DFT results

monoclinic SrMg3Si2 [No. 12] by r²SCAN → RMS atomic displacement (Si, a axis, 298 K) 0.094 Å, rms displacement of Si along the b axis at 298 K 0.093 Å, root-mean-square displacement of silicon along the c axis at 298 K 0.096 Å
orthorhombic Dy3GaS6 [No. 36], evaluated at temperature T = 300 K by r²SCAN → 3rd-order/2nd-order force ratio in percent for thermal displacements with classical statistics 18, 100 × τ_4ph⁻¹/τ_total⁻¹ for heat-carrying modes 5, 100 × κC/(κP + κC) 6
monoclinic ScSb3S6 [No. 11] by r2SCAN+rVV10 → scandium phonon band centre 183 cm⁻¹, antimony phonon band centre 109 cm⁻¹, sulfur phonon band centre 224 cm⁻¹
trigonal KW3Cl9 [No. 162] by r2SCAN+U → high-frequency edge of the phonon DOS 338 cm⁻¹, mean phonon frequency 175 cm⁻¹, θD (from mean phonon frequency) 336 K, largest gap in the phonon spectrum 89 cm⁻¹, zero-point vibrational energy (ZPVE) 32.6 meV atom⁻¹, constant-volume specific heat capacity at 298 K 0.331 J/(g K)
Pd2Sc2O7 [Fd-3m] by r²SCAN → vibrational free energy at 50 K 74 meV atom⁻¹, vibrational free energy at 100 K 73 meV atom⁻¹, vibrational free energy at 200 K 67 meV atom⁻¹, vibrational free energy at 298 K 54 meV atom⁻¹, vibrational free energy at 600 K -21 meV atom⁻¹, vibrational free energy at 1000 K -174 meV atom⁻¹
tetragonal AgCuVO4 [No. 82] by r²SCAN → high-frequency edge of the phonon DOS 823 cm⁻¹, highest Γ-point LO phonon wavenumber 809 cm⁻¹, mean phonon frequency 330 cm⁻¹, θD (from mean phonon frequency) 633 K, largest gap in the phonon spectrum 249 cm⁻¹, zero-point vibrational energy (ZPVE) 61.4 meV atom⁻¹ [observed: AgCuVO4 (orthorhombic, Pnma): Debye temperature 342 K (powder, calorimetric, relaxation calorimetry)]
Co4MnS8 [C2/m], at 300 K by r²SCAN → median group speed of heat-carrying modes in the direction of best heat conduction 2.7 km/s, median relaxation time of heat-carrying phonons along the highest-κ direction 11 ps
monoclinic Sr2MgTeO6 [No. 12], n-type carriers by r2SCAN+SOC → S (600 K, doping 1e+18 cm⁻³) -481 uV/K, S (600 K, doping 1e+19 cm⁻³) -286 uV/K, S (600 K, doping 1e+20 cm⁻³) -116 uV/K
monoclinic TlBSe3 [No. 9] by HSE06+SOC → intrinsic thermopower at 900 K -450 uV/K
monoclinic HgZn2Se3 [No. 9], n-type carriers by r2SCAN+SOC → S (600 K, doping 1e+18 cm⁻³) -275 uV/K, S (600 K, doping 1e+19 cm⁻³) -114 uV/K
zircon ThGeO4 by r²SCAN → wavenumber ν̃ of the most intense IR line 669 cm⁻¹, maximum IR mode intensity 2132 km/mol, summed IR intensity ΣI_IR 5425 km/mol, highest longitudinal-optic (LO) polar mode frequency 832 cm⁻¹
orthorhombic BaAg4S3 [No. 63] by r²SCAN (remark: has imaginary modes; without LO-TO splitting) → top zone-centre optical mode 264 cm⁻¹